DFT results

HISS run on Sn3Ge2SiN8 (R3m), neutral v(N) (site 4 of 4), 56-atom supercell (remark: doubtful: the step to a band edge, which was taken from another method's bands, may not hold here) finished: calculated largest energy gap near the Fermi level = 1.743 eV
HSE06 run on ordered PbSe0.5Te0.5 (I4_1/amd), neutral v(Pb), 32-atom supercell (remark: doubtful: the moment doesn't fit the electron count, so bands are partly filled on this k-mesh) finished: calculated largest energy gap near the Fermi level = 0.746 eV, calculated E_LUMO − E_HOMO = 0.000 eV, total magnetic moment per cell = 0.750 μ_B, max. atomic spin moment m_s = 0.171 μ_B; vs lab value: undoped PbSe0.5Te0.5 (alloy, Fm-3m): band gap 0.3 eV (300 K, optical gap)
HSE06 run on CaAlTaO5 (C2/c), Cd(Al), 1 in every 4 substituted finished: calculated largest energy gap near the Fermi level = 3.881 eV, calculated E_LUMO − E_HOMO = 0.652 eV, total magnetic moment per cell = 1 μ_B, max. atomic spin moment m_s = 0.308 μ_B
revPBE0 run on cubic cadmium(II) sulfide (F-43m), Ge(Cd), 1 in every 16 substituted finished: calculated largest energy gap near the Fermi level = 2.151 eV, calculated E_LUMO − E_HOMO = 2.151 eV; vs lab value: undoped CdS (β, zincblende, F-43m): band gap 2.5 eV
HSE06+D3(BJ) run on TaV3O10 (P-4m2) finished: calculated largest energy gap near the Fermi level = 2.813 eV, calculated E_LUMO − E_HOMO = 2.813 eV
revPBE0 run on cadmium indate (I4_1/amd), W(Cd), 1 in every 4 substituted (remark: doubtful: the moment doesn't fit the electron count, so bands are partly filled on this k-mesh) finished: calculated largest energy gap near the Fermi level = 2.000 eV, calculated E_LUMO − E_HOMO = 0.000 eV, total magnetic moment per cell = 2.25 μ_B, max. atomic spin moment m_s = 1.056 μ_B
DD-r²SCANH run on K2InBiCl6 (R3), Ba(K) (site 2 of 2), 1 in every 8 substituted finished: calculated largest energy gap near the Fermi level = 1.920 eV, total magnetic moment per cell = 1 μ_B, max. atomic spin moment m_s = 0.422 μ_B
r2SCAN run on ordered Cd0.5Zn0.5O (I-42d), neutral v(Zn), 32-atom supercell finished: calculated largest energy gap near the Fermi level = 0.438 eV, calculated E_LUMO − E_HOMO = 0.000 eV
r2SCAN run on GdTlS2 (R-3m) finished: calculated largest energy gap near the Fermi level = 1.661 eV, calculated E_LUMO − E_HOMO = 1.661 eV
r2SCAN run on InGa3AlP5 (P1), neutral v(In), 40-atom supercell finished: calculated largest energy gap near the Fermi level = 0.828 eV, calculated E_LUMO − E_HOMO = 0.000 eV
r²SCAN+D3(BJ)-ATM run on La2GaN3 (C2/c), Ge substituting for Ga, 1 in 4 finished: calculated largest energy gap near the Fermi level = 1.788 eV, calculated E_LUMO − E_HOMO = 0.000 eV
GW (G₀W₀@HSE06) run on Si6C5Ge (C222), neutral Si(Ge), 48-atom supercell finished: calculated largest energy gap near the Fermi level = 1.108 eV, calculated E_LUMO − E_HOMO = 1.108 eV